First-principles data

According to r2SCAN+rVV10, for the best-conducting or the mean polarisation, TbS2 [P4/nmm, tetragonal] has a lowest plasmon energy ħω_p (highest-conductivity or averaged polarization) of 2.53 eV.

According to HSE06 with independent particles, RbLiCrO4 [P31c] has a constringence from HSE06 hybrid-functional bands of 19.6, an electronic dielectric constant ε∞ (HSE06, IPA) of 3.25 and an optical absorption coefficient at 193 nm (HSE06 bands) of 60.11 per μm.

According to r²SCAN, the quartz-type BPO4(10-10) surface has a specific surface energy of 1.07 J/m^2.

At the r²SCAN level, Zr2Ge [I4/mcm] shows a crystallographic density Dx of 7.05 g/cc, a ΔE vs. competing phases of -25 meV per atom, a cohesive energy per atom of 5.89 eV atom⁻¹ and a total density of states (TDOS) at EF of 0.46 per eV per atom.

At the an index that was given by hand level, YMoN3 [C2/c] (gap: HSE06, wavelength: 633, pitch: 285, height: 316) (remark: with an index that was given by hand) shows an efficiency of one zone of a flat lens at a wavelength of 633 nm of 66 %, a film RI at 633 nm of 2.60 and a film k at 633 nm of 0.00.

According to r²SCAN, sillimanite (Al2SiO5) [Pnma] has an atomic volume of 10.4 Å³ per atom. Experiment gives Al2SiO5 (Pnma) a volume of 10.37 Å³/atom (diffraction).

At the r2SCAN+rVV10 level, Cs2Al2As2O7 [Imm2, orthorhombic] shows a crystallographic density Dx of 4.01 g/cc, a ΔE vs. competing phases of -27 meV per atom and a cohesive energy per atom of 5.05 eV atom⁻¹.

According to r2SCAN+rVV10, the ThP2S6(2 0 1) surface [P4_2/m, tetragonal] (remark: perhaps lowered by a distortion) has a specific surface energy of 0.41 J/m^2.

At the r²SCAN level, Gd2ZrO5 [C2/c, monoclinic] shows a frequency of the lowest-lying optical mode of 63 cm⁻¹.

According to r2SCANh, Sr3W2O9 [C2/c, monoclinic] has a high-frequency dielectric constant of 4.11, a lowest optical phonon frequency at Γ of 32 cm⁻¹ and a highest zone-centre phonon wavenumber with the longitudinal-optical (LO) correction of 916 cm⁻¹.

According to r²SCAN, Hf2CuGe4 [Cmcm, orthorhombic] has a bulk elastic modulus of 127 GPa.

According to r²SCAN, Ca4CrN4 [Pnma] has a magnetic moment per atom of 0.00 μB/atom.

At the r2SCAN+rVV10 level, Ba5CdZn2 [I4/mcm, tetragonal] shows an atomic volume of 41.5 Å³ per atom.

According to r²SCAN, red ZnP2 has a lattice contribution to the thermal conductivity at 300 K, maximized over direction (Boltzmann equation, r2SCAN functional) of 20.49 W/m-K.

At the r²SCAN level, Mg2NbN3 [C2/c] shows a shear modulus of 76 GPa and a modulus of elasticity in tension of 197 GPa.

At the HSEsol level, YAgTe2 [P-42_1m, tetragonal] shows a computed energy gap of 1.45 eV.

At the r²SCAN level, Nb4GaC2 [P63/mmc] (spin-orbit: if heavy) shows a ρph(300 K) along the best-conducting direction (r2SCAN, SOC-corrected where applicable) of 14.89 μΩ-cm, a maximum-to-minimum directional resistivity ratio from r2SCAN with any spin-orbit coupling correction of 7.22, a phonon contribution to the resistivity at 77 K from Ziman's formula with the r2SCAN functional and any spin-orbit coupling (SOC) correction of 2.22 μΩ-cm, a d ln ρe-ph/dT at T = 300 K (r2SCAN, SOC-corrected where applicable) of 0.420 % per K, a Drude transport lifetime τtr at T = 300 K of 18.9 fs and an intraband plasma energy at the r2SCAN level of 3.52 eV.

According to r²SCAN, MgMnGe [P4/nmm] has a magnetic moment per atom of 0.00 μB/atom.

At the Meep, on r2SCAN with the gap of HSE06 level, Sn2Te5 [C2/m, monoclinic] shows a wire-grid PER at 365 nm of 34.2 dB and a WGP transmittance at 365 nm of 66 %.

At the r²SCAN level, Ca3Ni4Sn4 [Immm, orthorhombic] shows a bulk elastic modulus of 79 GPa.

At the phonons alone in PBEsol, at 300 K level, Ti2NbSb [P4/mmm, tetragonal] shows an electronic mean free path ℓ at T = 300 K of 5.3 nm.

At the r²SCAN level, half-Heusler ZrIrAs [F-43m, cubic] shows a shear modulus of 68 GPa and a modulus of elasticity in tension of 179 GPa.

According to DD-r2SCANH with spin-orbit coupling, ZnIn2Te4 [I-4, tetragonal] has a DD-r2SCANH minimum direct gap minus fundamental gap of 0.00 eV.

According to r2SCANh, tetragonal CsN3 has a computed minimum direct band gap of 5.41 eV, a bandgap calculated with spin–orbit coupling (SOC) of 5.41 eV, a crystallographic density Dx of 3.33 g/cc and a ΔE vs. competing phases of -16 meV per atom. Experiment gives CsN3 (I4/mcm) a density of 3.5 g/cm³ (approximate).